{"compound": "(100)-oriented KCdGeAs2 surface", "space_group": "P-1, #2", "method": "r2SCAN+rVV10", "ionization energy [eV]": 2.71}
{"compound": "olivine-type MgAl2S4", "method": "r²SCAN", "density ρ [g/cm^3]": 2.55, "E_hull (compound itself excluded from the hull) [meV/atom]": -31, "cohesive energy per atom [eV atom⁻¹]": 4.36}
{"compound": "(001)-oriented Ba4Ta4O11 surface", "space_group": "P4/mmm, #123", "method": "r²SCAN", "work function [eV]": 1.78}
{"compound": "Ta4BeB3", "space_group": "Amm2, #38", "method": "r²SCAN", "B p partial density of states at the Fermi level [per eV per atom of any kind]": 0.0142}
{"compound": "MgGa2GeN4", "space_group": "Pmn21, #31", "method": "G0W0@HSE06", "G0W0 offset of the lowest direct gap above the band gap (HSE06 starting point) [eV]": 0.00}
{"compound": "HgZn2Te2S", "space_group": "Cmc21, #36", "method": "r2SCAN+rVV10", "magnetic moment [Bohr magnetons per atom]": 0.00}
{"compound": "CoCrO4", "space_group": "Cmcm, #63", "method": "r2SCAN+U", "magnetic moment [Bohr magnetons per atom]": 0.00}
{"compound": "Hf2Si", "space_group": "I4/mcm", "method": "r2SCAN, quasi-harmonic to first order", "coefficient of linear thermal expansion parallel to c at 300 K from DFT with the r2SCAN functional [ppm/K]": 10.3}
{"compound": "Co5Ga4Ge", "space_group": "P4/mmm, #123", "method": "r2SCAN+DMFT at 600 K with a fixed double counting, paramagnetic", "DMFT gap in the paramagnetic phase [eV]": 0.0, "largest DMFT instantaneous local moment m_inst along the spin quantisation axis [μ_B]": 1.38, "largest long-lived local moment along one axis in paramagnetic DMFT [μ_B]": 0.31}
{"compound": "(201)-oriented DyNiGe surface", "space_group": "Pnma, #62", "system": "without spin polarization", "method": "r²SCAN", "surface formation energy [J m⁻²]": 1.46}
{"compound": "Hf2Co2Ni5", "space_group": "C2/m, #12", "method": "r²SCAN", "volume per atom [Å^3/atom]": 12.6}
{"compound": "TaPd", "space_group": "P4/nmm, #129", "method": "r²SCAN", "bulk modulus K [GPa]": 221}
{"compound": "MgAl2SnN4", "space_group": "I-42m, #121", "method": "r²SCAN", "volume per atom [Å^3/atom]": 12.0}
{"compound": "KPN2", "space_group": "I-42d, #122", "method": "r²SCAN", "heat of formation [eV atom⁻¹]": -0.71}
{"compound": "KIrS2", "space_group": "R-3m, #166", "method": "r²SCAN", "shear modulus of elasticity [GPa]": 45, "modulus of elasticity in tension [GPa]": 113}
{"compound": "(103)-oriented ε-Zn(OH)2 surface", "method": "r2SCAN+rVV10", "surface formation energy [J m⁻²]": 0.85}
{"compound": "cubic Sr3Al2O6", "method": "r2SCAN+rVV10", "volume per atom [Å^3/atom]": 14.9}
{"compound": "ZrTa2C3", "space_group": "P-3m1", "method": "r²SCAN", "density ρ [g/cm^3]": 11.59, "E_hull (compound itself excluded from the hull) [meV/atom]": 0, "cohesive energy per atom [eV atom⁻¹]": 8.24, "density of states at the Fermi energy [per eV per atom]": 0.27}
{"compound": "MnGaAl3", "space_group": "Imma, #74", "method": "r²SCAN", "theoretical E_g [eV]": 0.00}
{"compound": "Fe4Ni15Rh", "space_group": "P4/mmm, #123", "method": "r²SCAN", "heat of formation [eV atom⁻¹]": -0.10}
{"compound": "rock-salt MgSe", "space_group": "Fm-3m", "method": "AFQMC on cohesion (against r2SCAN+rVV10)", "auxiliary-field quantum Monte Carlo correction to the cohesive energy [eV atom⁻¹]": -0.13}
{"compound": "CsNiCl3-type CsCdBr3", "method": "r2SCAN+U", "magnetic moment [Bohr magnetons per atom]": 0.00}
{"compound": "orthorhombic NdFeO3", "method": "r2SCAN+U", "heat of formation [eV atom⁻¹]": -2.81, "observed": "formation enthalpy = -1360 kJ/mol (compiled experimental thermochemistry)"}
{"compound": "YO", "space_group": "R-3m", "method": "r²SCAN", "volume per atom [Å^3/atom]": 18.1}